First-principles data

## Hf5Ta4 [P-3m1, No. 164]
DFT-HSE06 results
remark: without LO-TO splitting
highest zone-center phonon frequency: 179 cm⁻¹

## ZrLaN2 [R-3m, No. 166], +2.25% isotropic strain within the (0001) plane
DFT-HSE06 results
computed band gap: 0.00 eV

## LiSb3O4Br2 [Amm2, No. 38], (100) plane strained biaxially by +2%, remaining dimensions unchanged
DFT-PBEsol results
mean electron effective mass: 0.51 electron masses

## Cd2CrAl3O8 [R-3m], +2.25% shear strain between [11-20] and [0001]
DFT-HSE06 results
largest spin moment on one atom: 2.904 μB
energy relative to the unstrained cell: 1.091 meV/atom
shear stress: 1.445 GPa

## FeY2C [Immm, No. 71], collinear AFM, moments changing sign from one (110) plane to the next
AM05 results
density of states within about 0.4 eV of the Fermi level: 0.872 states/eV per atom
largest spin moment on one atom: 1.097 μB
energy relative to the ferromagnetic start: -3.90 meV per Fe atom

## SnAg2ZnS4 [I222, No. 23]
DFT-HSE06 results
computed smallest direct gap: 2.587 eV

## Pb3SnSeTe2S [Pmm2], +0.8% biaxial strain in the (001) plane
DFT-r2SCAN results
volume: 31.4 Å³ per atom

## C6H3Cl2NO2 [P2_1/m, No. 11]
rVV10 results
mean electron effective mass: 2.47 electron masses

## PbZrBaO5 [C2/c, No. 15]
MACE-MPA-0 (machine-learned potential) results
formation energy: -2.42 eV per atom

## tetrabasic lead sulfate (Pb5SO8), -2% isotropic strain within the (001) plane
DFT-r2SCAN results
remark: doubtful: the cell may not be fully relaxed
computed smallest direct gap: 2.910 eV

## Mg3BN3 [P4/mmm]
DFT-PBEsol results
shear modulus (Hill average): 51.66 GPa
Young's modulus (Hill average): 135.7 GPa
elastic constant C11: 279.0 GPa
elastic constant C12: 25.52 GPa
elastic constant C13: 52.53 GPa

## Fe6ZrP4 [P-6m2, No. 187]
revTPSS results
density of states within about 0.4 eV of the Fermi level: 0.650 states/eV per atom

## ZnMnF4 [C2/c, No. 15]
DFT-r2SCAN results
formation energy: -2.69 eV per atom

## IrSeF [P3m1, No. 156], lattice parameters set to IrSF values
HSE06+D3 results
mean distance to the nearest neighbour: 2.300 Å
mean distance from the Se site to its 3 nearest neighbours: 2.329 Å

## NbGe [Immm, No. 71], uniaxially strained by +0.75% along [100]
PET-MAD-S 1.6 (machine-learned potential) results
energy relative to the unstrained cell: 0.264 meV/atom
uniaxial stress, positive in tension: 0.651 GPa

## PdTe [F-43m, No. 216]
DFT-r2SCAN results
transverse speed of sound in a polycrystal: 0.687 km/s
elastic Debye temperature: 78.03 K
lab value: PdTe (NiAs-type hexagonal, P63/mmc): Debye temperature = 213 K (single crystal, calorimetric, low-temperature specific heat)

## InFeMnV [F-43m, No. 216]
MACE-MPA-0 (machine-learned potential) results
remark: without LO-TO splitting
highest zone-center phonon frequency: 223 cm⁻¹

## GeSiO4 [Fdd2, No. 43], uniaxially strained by +3% along [001]
DFT-PBEsol results
computed smallest direct gap: 4.280 eV

## B2 ZnLu, -0.8% isotropic strain within the (001) plane
CHGNet 0.3.0 (machine-learned potential) results
volume: 21.4 Å³ per atom
lab value: unstrained ZnLu (Pm-3m): volume = 21.27 Å³/atom (diffraction)

## Sr3SiO [Pm-3m, No. 221], lattice parameters set to Ca3SiO values
HSEsol results
computed band gap: 0.00 eV
lab value: unstrained Sr3SiO (Pnma): band gap = 0.84 eV (powder, diffuse reflectance)

## BaZrF6 [Fm-3m]
DFT-r2SCAN results
volume: 24.5 Å³ per atom
lab value: BaZrF6 (Cmme): volume = 15.02 Å³/atom (293 K, diffraction)

## Ni3GeSe4 [Pmm2]
MACE-MPA-0 (machine-learned potential) results
volume: 19.8 Å³ per atom

## GaAuU [P6_3/mmc, No. 194]
SevenNet-0 (machine-learned potential) results
remark: without LO-TO splitting
highest zone-center phonon frequency: 144 cm⁻¹

## PtSnZrSe6 [P3m1, No. 156], (0001) plane strained biaxially by +3%, remaining dimensions unchanged
rSCAN results
computed band gap: 0.26 eV